According to r2SCAN+rVV10, iridium ditelluride (space group P3̄m1) has an unscreened plasma energy of the conduction electrons of 5.02 eV, a minimum unscreened plasma energy over polarizations of 3.98 eV, a lowest plasmon frequency of 8.69 eV, a solar absorptance of an opaque sample of 46 %, a daylight transmission at 10 nm thickness of 30 % and a hyperbolic bandwidth of 0.00 eV. Measurements on it find a plasma energy of 4.84 eV (single crystal, in the basal plane, 300 K, reflectance).

At the DFT-r2SCAN level, BaMg₁₀Zn₂ (space group Fmmm) shows an unscreened plasma energy of the conduction electrons of 4.17 eV, a minimum unscreened plasma energy over polarizations of 3.42 eV, a lowest plasmon frequency of 10.36 eV, a plasmonic quality factor −ε_1/ε_2 at 633 nm of 1.4, a solar absorptance of an opaque sample of 20 % and a daylight transmission at 10 nm thickness of 22 %.

According to DFT-r2SCAN, Zr2Pd2Cu2InGa (space group P-4m2) has an unscreened plasma energy of the conduction electrons of 3.74 eV, a minimum unscreened plasma energy over polarizations of 3.58 eV, a lowest plasmon frequency of 13.64 eV, a plasmonic quality factor −ε_1/ε_2 at 633 nm of 0.00, a solar absorptance of an opaque sample of 49 % and a daylight transmission at 10 nm thickness of 35 %.

According to DFT-r2SCAN, Cu₄PdPt₄ (space group I4/mmm) has an unscreened plasma energy of the conduction electrons of 5.54 eV, a minimum unscreened plasma energy over polarizations of 5.29 eV, a plasmonic quality factor −ε_1/ε_2 at 633 nm of 0.87, a solar absorptance of an opaque sample of 29 %, a daylight transmission at 10 nm thickness of 26 % and a hyperbolic bandwidth of 0.00 eV.

According to DFT-r2SCAN, Hf2NbVGe2 (space group Immm) has an unscreened plasma energy of the conduction electrons of 4.08 eV, a minimum unscreened plasma energy over polarizations of 3.45 eV, a lowest plasmon frequency of 19.44 eV, a plasmonic quality factor −ε_1/ε_2 at 633 nm of 0.03, a solar absorptance of an opaque sample of 43 % and a daylight transmission at 10 nm thickness of 22 %.

At the DFT-r2SCAN level, InMg₂Rh₄Ti (space group P4/mmm) shows an unscreened plasma energy of the conduction electrons of 3.91 eV, a minimum unscreened plasma energy over polarizations of 3.78 eV, a lowest plasmon frequency of 15.34 eV, a solar absorptance of an opaque sample of 44 %, a daylight transmission at 10 nm thickness of 20 % and a hyperbolic bandwidth of 0.00 eV.

At the r2SCAN+rVV10 level, CsNiS (space group C2/m) shows an unscreened plasma energy of the conduction electrons of 2.43 eV, a minimum unscreened plasma energy over polarizations of 0.16 eV, a lowest plasmon frequency of 1.88 eV, an interband threshold energy E_ib of 0.41 eV, a width of the transparent region above the plasmon frequency of 0.15 eV and a solar absorptance of an opaque sample of 71 %.

At the DFT-r2SCAN level, AuIn₂Sr (space group P2₁/m) shows an unscreened plasma energy of the conduction electrons of 3.60 eV, a minimum unscreened plasma energy over polarizations of 2.75 eV, a lowest plasmon frequency of 10.53 eV, a plasmonic quality factor −ε_1/ε_2 at 633 nm of 0.12, a solar absorptance of an opaque sample of 39 % and a daylight transmission at 10 nm thickness of 20 %.

At the DFT-r2SCAN level, Au₃Mg₄Pd₂ (space group C2/m) shows an unscreened plasma energy of the conduction electrons of 6.49 eV, a minimum unscreened plasma energy over polarizations of 6.00 eV, a plasmonic quality factor −ε_1/ε_2 at 633 nm of 1.9, a solar absorptance of an opaque sample of 24 %, a daylight transmission at 10 nm thickness of 44 % and a hyperbolic bandwidth of 0.00 eV.

At the DFT-r2SCAN level, SnNb3Se6 (space group P6322) shows an unscreened plasma energy of the conduction electrons of 2.05 eV, a minimum unscreened plasma energy over polarizations of 0.69 eV, a lowest plasmon frequency of 19.64 eV, a solar absorptance of an opaque sample of 64 %, a daylight transmission at 10 nm thickness of 38 % and a hyperbolic bandwidth of 0.13 eV.

At the DFT-r2SCAN level, Ga₉Ru₅Sr₂ (space group I4/mmm) shows an unscreened plasma energy of the conduction electrons of 2.07 eV, a lowest plasmon frequency of 15.57 eV, a solar absorptance of an opaque sample of 50 %, a daylight transmission at 10 nm thickness of 23 %, a hyperbolic bandwidth of 0.00 eV and a ⟨ε_2^inter⟩ (800–2500 nm) of 25.

At the DFT-r2SCAN level, ordered SrAg₂Sb₀.₅As₁.₅ (space group P4̄m2) shows an unscreened plasma energy of the conduction electrons of 4.20 eV, a minimum unscreened plasma energy over polarizations of 1.21 eV, a lowest plasmon frequency of 12.70 eV, a solar absorptance of an opaque sample of 50 %, a daylight transmission at 10 nm thickness of 41 % and a hyperbolic bandwidth of 0.85 eV.